Simulation summary

Experiment gives TiS2 (P-3m1) a density of 3.27 g/cm³ (C6) and a = 3.407, c = 5.695 Å (CdI2 type, single crystal, X-ray diffraction). According to PBE+D3(BJ), TiS2 in P-3m1 has a mass density of 3.450 g cm⁻³, a mean nearest-neighbor separation of 2.409 Å, a unit-cell edge length a of 3.359 Å, a c of 5.518 Å and a ⟨dNN⟩ (Ti site, 6-fold coordination) of 2.409 Å. At the GGA-PBE level, orthorhombic Ti2PbSi in Pmn21 shows a mass density of 7.266 g cm⁻³, a mean nearest-neighbor separation of 2.596 Å, a unit-cell edge length a of 3.758 Å, a lattice parameter b of 7.299 Å, a c of 5.515 Å and a d_avg (Ti site to first-shell neighbours) of 2.693 Å. In experiments on CdIn2Se4 (tetragonal pseudocubic, P-42m), the density is 5.54 g/cm³. At the GGA-PBE level, spinel cadmium indium selenide shows a mass density of 5.631 g cm⁻³, a mean nearest-neighbor separation of 2.724 Å, a unit-cell edge length a of 11.58 Å and a ⟨dNN⟩ (Se site, 4-fold coordination) of 2.766 Å. According to GGA-PBE, GeSi7C8 in R3m has a mass density of 3.541 g cm⁻³, a mean nearest-neighbor separation of 1.898 Å, a unit-cell edge length a of 3.117 Å, a c of 61.09 Å and a ⟨dNN⟩ (Ge site, 4-fold coordination) of 1.953 Å. According to r²SCAN, monoclinic PbZn2N2 in P2/m has a mass density of 8.157 g cm⁻³, a mean nearest-neighbor separation of 2.103 Å, a unit-cell edge length a of 4.111 Å, a lattice parameter b of 3.333 Å, a c of 5.667 Å and an angle β between the conventional lattice vectors a and c of 106.4 degrees. At the GGA-PBEsol level, cubic PbGe in F-43m shows a mass density of 7.354 g cm⁻³, a mean nearest-neighbor separation of 2.738 Å, a unit-cell edge length a of 6.322 Å and a ⟨dNN⟩ (Pb site, 4-fold coordination) of 2.738 Å. At the GGA-PBEsol level, cubic Ta3WC4 in Pm-3m shows a mass density of 14.96 g cm⁻³, a mean nearest-neighbor separation of 2.207 Å, a unit-cell edge length a of 4.414 Å and a ⟨dNN⟩ (W site, 6-fold coordination) of 2.207 Å. According to GGA-PBE, orthorhombic In4SbBi3 in Pmma (Pmma-type order, 50% pairs of dissimilar atoms) has a mass density of 8.085 g cm⁻³, a mean nearest-neighbor separation of 3.118 Å, a unit-cell edge length a of 6.983 Å, a lattice parameter b of 6.983 Å and a c of 10.18 Å. In the lab, NdAlGe (I41md) shows a = 4.236, c = 14.657 Å (LaPtSi-type tetragonal, 300 K, powder XRD). According to DFT-LDA, tetragonal NdAlGe in I41md has a mass density of 6.394 g cm⁻³, a mean nearest-neighbor separation of 2.671 Å, a unit-cell edge length a of 4.163 Å, a c of 14.62 Å and a ⟨dNN⟩ (Nd site, 12-fold coordination) of 3.192 Å. Experiment gives CdYPd (P-62m) a = 7.56 Å (Guinier powder X-ray diffraction). According to GGA-PBEsol, CdYPd in P-62m has a mass density of 8.125 g cm⁻³, a mean nearest-neighbor separation of 2.843 Å, a unit-cell edge length a of 7.514 Å, a c of 3.858 Å and a ⟨dNN⟩ (Y site, 11-fold coordination) of 3.138 Å. At the GGA-PBE level, tetragonal BaTiGe in P4/nmm shows a mass density of 4.415 g cm⁻³, a mean nearest-neighbor separation of 2.904 Å, a unit-cell edge length a of 4.313 Å, a c of 10.42 Å and a ⟨dNN⟩ (Ti site, 4-fold coordination) of 2.635 Å. In the lab, Cs2Se (phase not stated) shows a density of 4.39 g/cm³ (pycnometric). At the r²SCAN level, Cs2Se in Pnma (started as Pnma) shows a mass density of 4.247 g cm⁻³, a mean nearest-neighbor separation of 3.578 Å, a unit-cell edge length a of 8.918 Å, a lattice parameter b of 5.560 Å, a c of 10.88 Å and a shortest distance between cesium and a neighbouring atom of 3.535 Å.